Task: estimate the rev-vdW-DF2 result for HfZr2TiS8 (space group P3m1).
Answer: a-axis lattice constant 3.587 Å, c-axis lattice parameter 23.07 Å, calculated density 4.298 g/cm^3 and average nearest-neighbor distance ⟨dNN⟩ 2.527 Å

Experimentally, CaH2 (distorted PbCl2 type, Pnma) has a density of 1.9 g/cm³.
Task: estimate the DFT (PBEsol) result for calcium dihydride (space group Fm-3m).
Answer: a-axis lattice constant 5.367 Å, calculated density 1.808 g/cm^3, average nearest-neighbor distance ⟨dNN⟩ 2.324 Å, shortest H–neighbor distance in the first coordination shell 2.324 Å and longest H bond length in the first coordination shell 2.324 Å

In experiments on unstrained Ca2CuO2Cl2 (I4/mmm), a = 3.868, c = 15.032 Å (single crystal, 293 K, single-crystal X-ray diffraction).
Q: What does DFT (PBEsol) give for CCOC (space group I4/mmm) (+1.2% equibiaxial strain in (001))?
A: The a-axis lattice constant is 3.875 Å, the c-axis lattice parameter is 14.70 Å, the calculated density is 3.710 g/cm^3, the average nearest-neighbor distance ⟨dNN⟩ is 2.313 Å, the shortest O–neighbor distance in the first coordination shell is 1.938 Å and the longest O bond length in the first coordination shell is 1.938 Å.

Q: What does DFT (PBEsol) give for C1 Hf2 N6 Zr5 (space group Cm) (+1.2% equibiaxial strain in (001))?
A: The a-axis lattice constant is 14.22 Å, the unit cell dimension b is 3.256 Å, the c-axis lattice parameter is 7.840 Å, the calculated density is 8.990 g/cm^3, the average nearest-neighbor distance ⟨dNN⟩ is 2.260 Å and the shortest Zr–neighbor distance in the first coordination shell is 2.269 Å.

Task: estimate the DFT (PBEsol) result for HfZrO4 (space group Pc).
Answer: a-axis lattice constant 5.032 Å, unit cell dimension b 5.238 Å, c-axis lattice parameter 5.053 Å, calculated density 8.321 g/cm^3, average nearest-neighbor distance ⟨dNN⟩ 2.065 Å and conventional unit cell angle β 90.20 deg

Q: What does DFT (PBE) give for Ag1 Au1 Bi1 Pd1 (space group R-3m) (at 20 gigapascals)?
A: The a-axis lattice constant is 4.596 Å, the c-axis lattice parameter is 22.60 Å, the calculated density is 14.95 g/cm^3, the average nearest-neighbor distance ⟨dNN⟩ is 2.807 Å, the shortest Bi–neighbor distance in the first coordination shell is 2.801 Å and the longest Bi bond length in the first coordination shell is 2.835 Å.

Task: estimate the rev-vdW-DF2 result for C1 Ge2 Pb1 (space group P3m1).
Answer: a-axis lattice constant 3.248 Å, c-axis lattice parameter 8.592 Å, calculated density 7.709 g/cm^3, average nearest-neighbor distance ⟨dNN⟩ 2.248 Å, shortest C–neighbor distance in the first coordination shell 1.961 Å and longest C bond length in the first coordination shell 1.961 Å

Experiment gives RuSb2 (Pnnm) a = 5.951, b = 6.674, c = 3.179 Å (diffraction, on the paper's own axes). Experiment gives unstrained RuSb2 (loellingite, Pnnm) a density of 9.063 g/cm³ (298 K).
Q: What does DFT (PBEsol) give for marcasite-type RuSb2 (space group Pnnm) (+0.75% biaxial strain in the (100) plane)?
A: The a-axis lattice constant is 5.925 Å, the unit cell dimension b is 6.710 Å, the c-axis lattice parameter is 3.200 Å, the calculated density is 8.997 g/cm^3, the average nearest-neighbor distance ⟨dNN⟩ is 2.626 Å and the shortest Ru–neighbor distance in the first coordination shell is 2.626 Å.

Experiment gives InSb (F-43m) a density of 5.775 g/cm³ (298 K). Experiment gives InSb (P63mc) a = 4.571, c = 7.522 Å (nanostructure, X-ray diffraction).
Q: What does DFT (PBE) give for wurtzite indium(III) antimonide?
A: The a-axis lattice constant is 4.680 Å, the c-axis lattice parameter is 7.700 Å, the calculated density is 5.379 g/cm^3, the average nearest-neighbor distance ⟨dNN⟩ is 2.871 Å, the shortest Sb–neighbor distance in the first coordination shell is 2.871 Å and the longest Sb bond length in the first coordination shell is 2.881 Å.

Task: estimate the DFT (PBE) result for Ge1 Si1 (space group P3m1).
Answer: a-axis lattice constant 3.952 Å, c-axis lattice parameter 19.59 Å, calculated density 3.787 g/cm^3, average nearest-neighbor distance ⟨dNN⟩ 2.417 Å and shortest Si nearest-neighbor distance 2.383 Å

Task: estimate the r2SCAN meta-GGA result for W3MoO12 (space group Cm) (at 2.5 GPa).
Answer: a-axis lattice constant 10.68 Å, unit cell dimension b 10.69 Å, c-axis lattice parameter 3.876 Å, calculated density 6.297 g/cm^3, average nearest-neighbor distance ⟨dNN⟩ 1.786 Å and shortest O–neighbor distance in the first coordination shell 1.727 Å

Q: What does r²SCAN+rVV10 give for Mo3 Se1 Te7 W1 (space group P3m1) (+0.75% equibiaxial strain in (0001))?
A: The a-axis lattice constant is 3.535 Å, the c-axis lattice parameter is 28.03 Å, the calculated density is 7.904 g/cm^3, the average nearest-neighbor distance ⟨dNN⟩ is 2.696 Å, the shortest Te–neighbor distance in the first coordination shell is 2.718 Å and the longest Te bond length in the first coordination shell is 2.729 Å.

Q: What does r2SCAN meta-GGA give for Al1 In1 O6 Sc2 (space group R3) (-2% equibiaxial strain in (0001))?
A: The a-axis lattice constant is 5.154 Å, the c-axis lattice parameter is 14.11 Å, the calculated density is 5.030 g/cm^3, the average nearest-neighbor distance ⟨dNN⟩ is 1.963 Å, the shortest Sc–neighbor distance in the first coordination shell is 2.022 Å and the longest Sc bond length in the first coordination shell is 2.200 Å.

Q: What does DFT (PBE) give for Ga1 In2 O6 Sc1 (space group R3) (-3% equibiaxial strain in (0001))?
A: The a-axis lattice constant is 5.229 Å, the c-axis lattice parameter is 14.78 Å, the calculated density is 6.266 g/cm^3, the average nearest-neighbor distance ⟨dNN⟩ is 2.019 Å, the shortest O–neighbor distance in the first coordination shell is 1.957 Å and the longest O bond length in the first coordination shell is 2.285 Å.

Q: What does DFT (PBE) give for Mo2 W1 (space group Fmmm)?
A: The a-axis lattice constant is 3.169 Å, the unit cell dimension b is 4.481 Å, the c-axis lattice parameter is 13.46 Å, the calculated density is 13.06 g/cm^3 and the average nearest-neighbor distance ⟨dNN⟩ is 2.742 Å.

Experimentally, Nb2O5 (phase not stated) has a density of 4.47 g/cm³ (theoretical (fully dense)).
Q: What does DFT (PBEsol) give for niobia (space group Pmm2)?
A: The a-axis lattice constant is 3.808 Å, the unit cell dimension b is 7.314 Å, the c-axis lattice parameter is 6.184 Å, the calculated density is 5.126 g/cm^3, the average nearest-neighbor distance ⟨dNN⟩ is 1.916 Å and the shortest O–neighbor distance in the first coordination shell is 1.882 Å.

Q: What does DFT (PBE) give for lead hafnium oxide (space group R3m) (+2% equibiaxial strain in (0001))?
A: The a-axis lattice constant is 5.997 Å, the c-axis lattice parameter is 7.205 Å, the calculated density is 9.628 g/cm^3, the average nearest-neighbor distance ⟨dNN⟩ is 2.139 Å, the shortest O–neighbor distance in the first coordination shell is 2.055 Å and the longest O bond length in the first coordination shell is 2.181 Å.

Task: estimate the DFT (PBEsol) result for In2 P1 Sb1 (space group R3m) (at 2 gigapascals).
Answer: a-axis lattice constant 4.324 Å, c-axis lattice parameter 21.34 Å, calculated density 5.512 g/cm^3 and average nearest-neighbor distance ⟨dNN⟩ 2.590 Å

Q: What does PBE+U give for Co8 Gd1 P8 Pr3 (space group P4/mmm)?
A: The a-axis lattice constant is 3.850 Å and the c-axis lattice parameter is 20.44 Å.

Task: estimate the DFT (PBEsol) result for ScGaN2 (space group R-3m).
Answer: a-axis lattice constant 3.105 Å, c-axis lattice parameter 14.75 Å, calculated density 5.770 g/cm^3 and average nearest-neighbor distance ⟨dNN⟩ 2.162 Å

Q: What does DFT (PBE) give for Ga3 In1 Sb4 (space group Pmm2)?
A: The a-axis lattice constant is 4.462 Å, the unit cell dimension b is 8.946 Å, the c-axis lattice parameter is 6.298 Å, the calculated density is 5.358 g/cm^3, the average nearest-neighbor distance ⟨dNN⟩ is 2.710 Å and the shortest Ga–neighbor distance in the first coordination shell is 2.681 Å.

Q: What does r2SCAN meta-GGA give for Ag1 Cu1 (space group P4/mmm) (-1.5% uniaxial strain parallel to [001]) (remark: doubtful: the k-mesh, or the interpolation on it, may be too coarse)?
A: The a-axis lattice constant is 2.792 Å and the c-axis lattice parameter is 3.698 Å.

Task: estimate the DFT (PBEsol) result for Ga1 In3 P3 Sb1 (space group Pm) (+0.5% uniaxial strain parallel to [010]).
Answer: a-axis lattice constant 7.256 Å, unit cell dimension b 4.199 Å, c-axis lattice parameter 7.294 Å, calculated density 4.978 g/cm^3, average nearest-neighbor distance ⟨dNN⟩ 2.502 Å and shortest P–neighbor distance in the first coordination shell 2.407 Å

Task: estimate the DFT (PBE) result for Au2 Li1 Sb2 (space group I4/mmm) (at 1 gigapascals) (remark: doubtful).
Answer: a-axis lattice constant 4.548 Å and c-axis lattice parameter 12.15 Å